B1 Pt4 Rh4 (I4/mmm) by DFT (PBE) -> volume 14.2 Å^3/atom
Gd6WO12 (R-3) by r2SCAN meta-GGA -> volume 14.1 Å^3/atom
SrMnO2 (P21/c) by r2SCAN+U -> volume 15.6 Å^3/atom
Cu2ZnAl2Te5 (C2) by r2SCAN meta-GGA -> volume 27.7 Å^3/atom
corundum (Al2O3) by HSE06 hybrid DFT -> volume 8.5 Å^3/atom [measured: volume = 8.47 Å³/atom (diffraction)]
Cs1 Cu1 Te3 Zr1 (Cmcm) by r2SCAN+rVV10 -> volume 31.9 Å^3/atom
B3 Fe2 Ni1 (P21/m) by r2SCAN meta-GGA -> volume 8.0 Å^3/atom
Ba3 Cl1 S4 Sc1 (I4/mcm) by r2SCAN meta-GGA -> volume 28.5 Å^3/atom
Heusler Co2FeGe (Fm-3m) by DFT (PBE) -> volume 11.8 Å^3/atom
B27 Bi8 F9 O36 (P1) by r2SCAN+rVV10 -> volume 13.4 Å^3/atom
Al4 C6 Zr3 (R-3m) by r2SCAN meta-GGA -> volume 12.2 Å^3/atom [measured: Al4 C6 Zr3 (R3m): volume = 11.97 Å³/atom (diffraction)]
Cs4 Gd1 K1 O4 (R3) by DFT (PBE) -> volume 31.1 Å^3/atom
Be2 La1 O8 Y3 (P21) by r2SCAN meta-GGA -> volume 11.4 Å^3/atom
Al1 B1 Ca1 H8 (P-42m) by r2SCAN meta-GGA -> volume 12.4 Å^3/atom
Li13 Mg2 Si3 (P6/mmm) by DFT (PBE) -> volume 15.8 Å^3/atom
ordered BaMg0.5Zn1.5Bi2 (P-4m2) by DFT (PBE) -> volume 30.7 Å^3/atom
Fe2 Li10 N7 (P1) by r2SCAN meta-GGA -> volume 9.8 Å^3/atom
B1 Ni1 Pt2 (C2/m) by r2SCAN meta-GGA -> volume 12.2 Å^3/atom
Cs2 Na1 Pd3 Tl4 (R3m) by r2SCAN meta-GGA -> volume 31.6 Å^3/atom
huntite-type TbAl3(BO3)4 by DFT (PBE) -> volume 9.3 Å^3/atom [measured: volume = 9.06 Å³/atom (100 K, diffraction)]
As1 B2 P1 (I-42d) by r2SCAN meta-GGA -> volume 12.6 Å^3/atom
Bi1 F6 N1 O2 (Cmmm) by r2SCAN+rVV10 -> volume 13.6 Å^3/atom
Li1 Rh1 Tl2 (Fm-3m) by DFT (PBEsol) -> volume 18.0 Å^3/atom
Ag1 Br2 Cs1 (P4/nmm) by HSE06 hybrid DFT -> volume 37.1 Å^3/atom [measured: Ag1 Br2 Cs1 (Cmcm): volume = 33.86 Å³/atom (diffraction)]
L10 MnIr by DFT (PBE) -> volume 13.4 Å^3/atom [measured: volume = 13.53 Å³/atom (diffraction)]
As1 Np2 Te1 (P4/mmm) by DFT (PBE) -> volume 27.8 Å^3/atom
S1 Ta1 W1 (P4/nmm) by r2SCAN+rVV10 -> volume 17.1 Å^3/atom
C3 Cl1 N1 (P21/m) by r2SCAN+D4 -> volume 17.6 Å^3/atom
LaPt2Be (Cmcm) by r2SCAN meta-GGA -> volume 18.4 Å^3/atom
F6 Fe2 Rb1 (Fd-3m) by r2SCAN+rVV10 -> volume 15.3 Å^3/atom [measured: F6 Fe2 Rb1 (Pnma): volume = 14.78 Å³/atom (296 K, diffraction)]
Ni2ZrSn (Fm-3m) by r2SCAN meta-GGA -> volume 15.4 Å^3/atom [measured: volume = 15.45 Å³/atom (diffraction)]
LiRh2Bi (Fm-3m) by r2SCAN meta-GGA -> volume 15.6 Å^3/atom